Experiment gives LiCl (Fm-3m) a volume of 17.00 Å³/atom (diffraction).
Task: estimate the GGA-PBE result for rock-salt lithium chloride (space group Fm-3m, cubic).
Answer: volume per atom 17 Å3/atom